Crystal  Symmetry  Theory  Volume [Å³/atom]  observed
HfO2  P4_2/nmc  PET-OMAD-S (machine-learned potential)  10.9  HfO2 (P21/c): volume 11.53 Å³/atom (diffraction)